DFT results

UBiTe (P4/nmm) by r2SCAN meta-GGA => magnetic moment 0.94 μ_B/atom; vs expt.: saturation moment per atom = 0.7333 μB (single crystal, along c, 2 K, VSM magnetisation against field)
Cd1 Mn2 S1 Se2 (Imm2), with the lattice vectors of CdZn$_2$SSe$_2$ by HSE06 hybrid DFT => magnetic moment 1.67 μ_B/atom
Cl5 Mo1 Na2 O1 (I4mm) by r2SCAN meta-GGA => magnetic moment 0.11 μ_B/atom
Mn1 Pd8 (I4/mmm), AFM, alternating (001) planes by DFT (PBEsol) => magnetic moment 0.00 μ_B/atom
Ni1 Pt5 (P4/mmm), AFM, alternating (100) planes by DFT-LDA (remark: doubtful) => magnetic moment 0.05 μ_B/atom
Ce2 Pt4 Sn3 Zn1 (P$\bar{4}$m2), -1.5% (110) biaxial strain by SOGGA11 => magnetic moment 0.15 μ_B/atom
Mn1 O6 Pd1 Pt1 (P312) by revPBE0 => magnetic moment 0.33 μ_B/atom
As1 Mn2 P1 Pt10 (I4/mmm), AFM, alternating (101) planes by rMS-RPBEl => magnetic moment 0.00 μ_B/atom
F6 Li1 Ni1 Rb2 (Fm$\bar{3}$m), AFM, alternating (001) planes by AM05 => magnetic moment 0.00 μ_B/atom
Ni2Cu3 (Immm), +2% biaxial strain in the (100) plane, other dimensions held by SCAN+rVV10 => magnetic moment 0.19 μ_B/atom
Cr1 Ir2 Ru1 (P4/mmm) by DFT (PBEsol) => magnetic moment 0.20 μ_B/atom
Nb4Fe5Ge (P4/mmm) by DFT-LDA => magnetic moment 0.39 μ_B/atom